Computed values

Calculations on Mo4MnSiB2 [I4/mcm] with DFT-r2SCAN yield an elastic shear modulus of 150 GPa, an E of 378 GPa, a Poisson's ratio ν of 0.26, a crystallographic density Dx of 8.37 g cm⁻³, a bulk modulus −V(∂P/∂V) of 265 GPa and an AU of 0.28.

Calculations on SrAl2(PO4)2F2 [P212121] with DFT-r2SCAN yield an elastic shear modulus of 68.4 GPa, an E of 171 GPa, a Poisson's ratio ν of 0.25, a crystallographic density Dx of 3.58 g cm⁻³, a bulk modulus −V(∂P/∂V) of 116 GPa and an AU of 0.39. As measured, SrAl2(PO4)2F2 (orthorhombic) has a density of 3.59 g/cm³ (calculated from X-ray cell).

Calculations on TiIrCuGa [F-43m] with DFT-r2SCAN yield an elastic shear modulus of 42.4 GPa, an E of 119 GPa, a Poisson's ratio ν of 0.40, a crystallographic density Dx of 11.1 g cm⁻³, a bulk modulus −V(∂P/∂V) of 196 GPa and an AU of 6.7.

With DFT-r2SCAN, we obtain for AgSc(SeO4)2 [C2/m] an elastic shear modulus of 20.1 GPa, an E of 51.1 GPa, a Poisson's ratio ν of 0.27, a crystallographic density Dx of 4.14 g cm⁻³, a bulk modulus −V(∂P/∂V) of 23.9 GPa and an AU of 3.0.

Calculations on Sc2ZrPd4Ge4 [Immm] with DFT-r2SCAN yield an elastic shear modulus of 65.5 GPa, an E of 170 GPa, a Poisson's ratio ν of 0.30, a crystallographic density Dx of 7.97 g cm⁻³, a bulk modulus −V(∂P/∂V) of 142 GPa and an AU of 0.09.

Calculations on Sr2Ni3CuSi2 [P3m1] with DFT-r2SCAN yield an elastic shear modulus of 39.5 GPa, an E of 102 GPa, a Poisson's ratio ν of 0.29, a crystallographic density Dx of 5.27 g cm⁻³, a bulk modulus −V(∂P/∂V) of 79.6 GPa and an AU of 2.4.

With DFT-r2SCAN, we obtain for Y2Co3Al9 [Cmcm] an elastic shear modulus of 84.6 GPa, an E of 206 GPa, a Poisson's ratio ν of 0.21, a crystallographic density Dx of 4.57 g cm⁻³, a bulk modulus −V(∂P/∂V) of 119 GPa and an AU of 0.08.

With DFT-r2SCAN, we obtain for AgCuO2 [P21/c] an elastic shear modulus of 32.4 GPa, an E of 87.9 GPa, a Poisson's ratio ν of 0.35, a crystallographic density Dx of 7.30 g cm⁻³, a bulk modulus −V(∂P/∂V) of 97.2 GPa and an AU of 2.8. Experiment gives AgCuO2 (C2/m) a bulk modulus of 118.2 GPa (high-pressure X-ray powder diffraction to 36 GPa).

With r2SCAN+rVV10, we obtain for Y2ZrTe4 [C2/m] an elastic shear modulus of 28.5 GPa, an E of 72.0 GPa, a Poisson's ratio ν of 0.26, a crystallographic density Dx of 5.95 g cm⁻³, a bulk modulus −V(∂P/∂V) of 49.3 GPa and an AU of 1.0.

Calculations on Rb3InS3 [C2/m] with r2SCAN+rVV10 yield an elastic shear modulus of 8.3 GPa, an E of 22.1 GPa, a Poisson's ratio ν of 0.33, a crystallographic density Dx of 3.34 g cm⁻³, a bulk modulus −V(∂P/∂V) of 21.2 GPa and an AU of 2.2.

Calculations on Mg2NiPd [P4/mmm] with DFT-r2SCAN yield an elastic shear modulus of 43.5 GPa, an E of 114 GPa, a Poisson's ratio ν of 0.31, a crystallographic density Dx of 6.02 g cm⁻³, a bulk modulus −V(∂P/∂V) of 102 GPa and an AU of 2.8.

With DFT-r2SCAN, we obtain for vanadium digermanide [P6222] an elastic shear modulus of 114 GPa, an E of 271 GPa, a Poisson's ratio ν of 0.19, a crystallographic density Dx of 7.52 g cm⁻³, a bulk modulus −V(∂P/∂V) of 144 GPa and an AU of 0.04.

Calculations on Lu2Ti4O11 [C2/c] with DFT-r2SCAN yield an elastic shear modulus of 69.9 GPa, an E of 184 GPa, a Poisson's ratio ν of 0.32, a crystallographic density Dx of 6.04 g cm⁻³, a bulk modulus −V(∂P/∂V) of 167 GPa and an AU of 0.17.

Calculations on Sc2Mg3Ni2 [Cmmm] with DFT-r2SCAN yield an elastic shear modulus of 27.9 GPa, an E of 72.3 GPa, a Poisson's ratio ν of 0.30, a crystallographic density Dx of 3.48 g cm⁻³, a bulk modulus −V(∂P/∂V) of 58.8 GPa and an AU of 3.8.

With DFT-r2SCAN, we obtain for Sr2Ag4GaAl3 [P-4m2] an elastic shear modulus of 22.2 GPa, an E of 59.4 GPa, a Poisson's ratio ν of 0.34, a crystallographic density Dx of 5.72 g cm⁻³, a bulk modulus −V(∂P/∂V) of 61.6 GPa and an AU of 1.0.

With DFT-r2SCAN, we obtain for La2Rh5C3 [P4/mbm] an elastic shear modulus of 60.2 GPa, an E of 161 GPa, a Poisson's ratio ν of 0.34, a crystallographic density Dx of 8.64 g cm⁻³, a bulk modulus −V(∂P/∂V) of 163 GPa and an AU of 0.75.